Calculated properties

CaC2-type BaO2, (001) surface plane, 3.4-Å-thick slab | HSE06@PBE | calculated lowest direct bandgap 4.600 eV
Pb4SnSe3Te2 (R3m), (11-20) surface, 8.9 Å film | DFT (PBE) | valence band maximum below the vacuum level 4.70 eV
CoNiCu (I4mm) | EAM (force field) | V/N 11.3 Å³ per atom
wurtzite MgTe (P63mc), (10-10) surface, 12.0 Å film | HSE06@PBE | calculated band gap 3.19 eV [observed: bulk MgTe (β, wurtzite, P63mc): band gap 3.49 eV (direct)]
triclinic MoTe4Br (P-1, no. 2), two-dimensional crystal, N = 2 layers | SevenNet-l3i5+D3(BJ) (machine-learned potential) | energy of cleavage 0.40 J m⁻²
K8LiAlP4 (C2/m) | PBE+D3(BJ) | calculated electronic gap between occupied and empty levels 0.034 eV
O3-NaCoO2 | PET-OMat-S (machine-learned potential) | V/N 9.6 Å³ per atom
NaTaO3 (R-3) | DFT (LDA) (remark: doubtful: it includes the strain energy of another functional's geometry) | formation energy -2.91 eV atom⁻¹ [observed: NaTaO3 (orthorhombic perovskite, Pnma): formation enthalpy -1378 kJ/mol (powder, 298 K, oxide melt solution calorimetry with thermochemical cycle)]
W2SSe3 (P3m1) | PBE+D3(BJ) | calculated width of the largest electronic gap close to EF 0.814 eV | calculated electronic gap between occupied and empty levels 0.814 eV
4Hb-TaSe2 (P6_3/mmc, no. 194), neutral tantalum-site vacancy (V_Ta) (site 1 of 2), Se-rich environment, 36 atoms per supercell | PET-OMat-S (machine-learned potential) (remark: doubtful: it includes the strain energy of another functional's geometry) | formation energy 0.93 eV
MgZnSe2 (P63mc) | DFT (PBE) | lowest optical phonon frequency at Γ (imaginary shown as negative) 32.22 cm⁻¹ | average high-frequency dielectric constant 5.906
Cd5HgS5Se (P31m), neutral H interstitial, 36-atom cell, from the pure elements | DFT (PBEsol) | formation energy 1.15 eV
monoclinic ZrW2TiC4 (C2/m, no. 12) | PET-OMAD-S (machine-learned potential) | G_VRH 177.7 GPa | E_Hill 441.0 GPa | νH 0.241 | polycrystalline longitudinal elastic wave velocity vl 6.951 km/s | transverse elastic wave velocity in the polycrystal 4.061 km/s | Debye temperature (elastic) 608.7 K
monoclinic Cd2Mn3Te5 (Cm, no. 8), substitutional antimony on the tellurium site (Sb_Te) (site 4 of 5), 1 out of 15 | DFT (PBEsol) (remark: not the ground state; doubtful) | substitution energy 1.00 eV
WAl2 (Cmmm), (100) surface, 5.5 Å film | optB88-vdW | WF 4.30 eV
diamond-cubic Ge (Fd-3m, no. 227), substitutional boron (B_Ge), 1 out of 54 | r²SCAN+rVV10 (remark: doubtful: it includes the strain energy of another functional's geometry) | substitution energy 0.73 eV
LaGa6 (P4/nbm) | PET-OMat-S (machine-learned potential) | V/N 20.8 Å³ per atom
monoclinic HfTiS2Se2 (P2/m, no. 10), two-dimensional crystal, N = 2 layers | DFT (LDA) | density of electronic states g(E) within roughly 0.2 eV on either side of the Fermi level 0.136 states/eV per atom
tetragonal In2TeSe (P4/mmm, no. 123) | DFT (r2SCAN) | transverse elastic wave velocity in the polycrystal 1.896 km/s | Debye temperature (elastic) 208.1 K
VOCl, two-dimensional crystal | SevenNet-0 (machine-learned potential) | average in-plane Young's modulus of the sheet 59.67 N/m
rhombohedral Ge3Si11 (R3m, no. 160), substitutional aluminum on the silicon site (Al_Si) (site 1 of 11), 1 out of 33 | DFT (PBEsol) | unit-cell parameter a 3.894 Å | c-axis length 66.54 Å | avg. dopant–NN distance (4 neighbors) 2.430 Å | volume change per atom 0.627 %
In2Al2PAs3 (Cm) | PET-MAD-S 1.6+D3(BJ) (machine-learned potential) | V/N 24.5 Å³ per atom
hexagonal Ta2NbN3 (P-6, no. 174), neutral tantalum-site vacancy (V_Ta) (6-fold site), simulation box of 36 atoms | DFT (PBE) | average outward movement of the atoms coordinating the defect site 0.076 Å | greatest distance moved by any host atom 0.110 Å
Mn3Fe2RuAs3 (Amm2) | DFT (LDA) | density of electronic states g(E) within roughly 0.4 eV on either side of the Fermi level 0.720 states/eV per atom | spin polarisation in the vicinity of the Fermi level -38.96 % | highest spin moment of any atom 3.110 μB